Simulation summary

rhombohedral ZnPt3Sc4 (R-3m) by r²SCAN → mass density 9.65 g/cm3, energy above the convex hull of competing phases 8 meV per atom, cohesive energy 5.43 eV atom⁻¹, total density of states (TDOS) at E_F 0.60 per eV per atom
orthorhombic ordered Sc0.5Al0.5N (Pmc21) by a fit to the RPA's screening (on r2SCAN's bands) → range-separation parameter of the model dielectric function 1.39 Å⁻¹
monoclinic Ba2CoP2O8 (P21/c) by r2SCAN+U → E_f -2.8 eV atom⁻¹
hexagonal Be3N2 (P63/mmc) by HSE → theoretical band gap 4.7 eV; vs lab value: Be3N2 (Ia-3): band gap 3.8 eV (film, ellipsometry)
tetragonal Al2Ag4Ca (I4/mmm) by r²SCAN → mean atomic volume 19 Å³/atom
tetragonal LuY3In4As8O32 (I-42m) by B3LYP → mean atomic volume 13 Å³/atom
tetragonal CdLi8 (I4/mmm) by r²SCAN → mass density 1.58 g/cm3, energy above the convex hull of competing phases 3 meV per atom, cohesive energy 1.60 eV atom⁻¹, total density of states (TDOS) at E_F 0.45 per eV per atom
Fe4CoSiB2 (I4/mcm), (111) surface by r²SCAN → surface energy per unit area 2.4 J/m²
orthorhombic Dy2TeS2 (Immm) by HSE06 with spin-orbit coupling where it matters, averaged at 300 K, over all directions (remark: without spin-orbit coupling) → average hole effective mass (HSE06) 0.55 m_0
rhombohedral AlS (R3m), N in an interstitial position (N_i) by r2SCAN+rVV10, against HSE06's band edges → donor CTL below the CB minimum 1.32 eV, E_A − E_V 1.24 eV, deepest defect level measured from the nearest band edge 0.97 eV
orthorhombic InMg2AgSe4 (Pmn21) by G0W0 with the Wannier-Mott model (from r2SCAN) (remark: with the binding by the Wannier-Mott model) → theoretical optical bandgap at the G0W0/BSE level 2.59 eV, lowest G₀W₀-BSE excitation energy at Q = 0 2.59 eV
sphalerite ZnSe by G0W0 with spin-orbit coupling → theoretical band gap 2.7 eV; vs lab value: band gap 2.82 eV
tetragonal NbNiLiO4(110) surface (P4322) by r²SCAN (remark: may be polar) → surface energy per unit area 1.3 J/m²
tetragonal Au2CuSbS4 (I-42m) by HSE → E_f 0.0 eV atom⁻¹
Rb2CeMnO4 (P2/m) by r2SCAN+U → bulk elastic modulus 82 GPa
IrSbS (Pca21) by HSE06 with spin-orbit coupling where it matters, at 300 K → m*_DOS,h (HSE06) 1.55 m_0
eulytite (Bi4Si3O12) by r²SCAN → theoretical E_g^dir 4.63 eV; vs lab value: optical gap 4.35 eV (single crystal, transmission cut-off wavelength)
hexagonal Bi2Ge2Te5 (P-3m1) by rev-vdW-DF2 → mass density 7.09 g/cm3, energy above the convex hull of competing phases 8 meV per atom; vs lab value: density 7.28 g/cm³ (trigonal, 87 K, calculated from lattice parameters)
cubic Nb3Sb (Pm-3n) by RPBE → RPBE adsorption energy of H -0.80 eV
orthorhombic Sc3GeSe2(010) surface (Immm) by r²SCAN → work function φ 3.3 eV
rock-salt ScN (Fm-3m), (100) surface by r2SCAN+rVV10 → surface energy per unit area 1.6 J/m²
orthorhombic SnRu2 (Pnma) by r²SCAN → mean atomic volume 16 Å³/atom
tetragonal InCd2CuS4 (I-4) by r²SCAN → mass density 4.75 g/cm3, energy above the convex hull of competing phases 6 meV per atom, cohesive energy 3.25 eV atom⁻¹
tetragonal Co5Fe11(210) surface (P4/mmm) by r²SCAN → surface energy per unit area 2.8 J/m²
monoclinic Ag8Hg4Ge3NbTe8S8 (C2) by r2SCAN+rVV10 → elastic shear modulus 12 GPa, modulus of elasticity 33 GPa
cubic InCu2Ce(211) surface (Fm-3m) by r²SCAN → surface energy per unit area 1.2 J/m²
tetragonal OsNb8 (I4/mmm) by r²SCAN → bulk elastic modulus 197 GPa
tetragonal CuAg2AsSe4 (I-4) by r²SCAN → mean atomic volume 24 Å³/atom
triclinic Bi2S6O21 (P-1) by HSE → theoretical band gap 6.0 eV
orthorhombic CrAlMgS4(103) surface (Imma) by r²SCAN (remark: may be polar) → surface energy per unit area 0.8 J/m²
rhombohedral ScY3O6 (R-3) by r2SCAN+rVV10 → magnetization M 0.0 μB per atom
triclinic FeCdMg14Si8O32 (P-1) by r2SCAN+U → E_f -3.0 eV atom⁻¹